Simulation summary

* In2CrO6 (#162), under uniaxial strain of +1.5% in the [0001] direction: PBEsol calculated band-gap energy 0.51 eV
* Pb2SSe, sheet: PBEsol calculated band-gap energy 1.26 eV
* HfMoSeTe3 (#156), under biaxial strain of +2% in the (0001) plane: PBE calculated band-gap energy 0.00 eV
* Co2NiSi3 (P-3m1), on the lattice of Co2NiAl3: PBE calculated band-gap energy 0.00 eV
* LiLaAg2 (P4/mmm): PBE calculated band-gap energy 0.00 eV
* Pb2HfTiO6 (#87), under uniaxial strain of -1.5% in the [100] direction: PBE calculated band-gap energy 2.20 eV
* Nb2S5 (P2/m), at 7.5 GPa: r2SCAN calculated band-gap energy 0.00 eV
* YScN2 (#123): PBE (remark: doubtful: the gap is so narrow that the bands may be crossed or inverted) calculated band-gap energy 0.07 eV
* GeBi2Ga2Te7 (#164), fixed GeBi2Sb2Te7 cell: LDA calculated band-gap energy 0.00 eV
* orthorhombic RuB2, under uniaxial strain of -1.6% in the [100] direction: PBEsol calculated band-gap energy 0.00 eV; vs experiment: unstrained RuB2 (orthorhombic layered, puckered boron honeycomb, Pmmn): band gap = 0 eV (metallic, no gap)
* ReMoN2O2 (Pc), at 6 GPa: r2SCAN calculated band-gap energy 0.00 eV
* Li2CaSnO4 (P-3m1): PBE+D3(BJ) calculated band-gap energy 0.00 eV
* brannerite-type ZnV2O6, under 2 GPa pressure: r2SCAN calculated band-gap energy 2.39 eV; vs experiment: ZnV2O6 (C2/m) at ambient pressure: band gap = 2.09 eV (powder, diffuse reflectance)
* CdZn3S2Te2 (#35), under biaxial strain of +2% in the (010) plane: PBE+D3 calculated band-gap energy 0.77 eV
* GaSb, under uniaxial strain of +3% in the [110] direction: PBE (remark: doubtful: the gap is so narrow that the bands may be crossed or inverted) calculated band-gap energy 0.03 eV; vs experiment: unstrained GaSb (sphalerite, F-43m): band gap = 0.7 eV
* RbNaPb2Cl6 (P4/mmm): HSE06 calculated band-gap energy 2.36 eV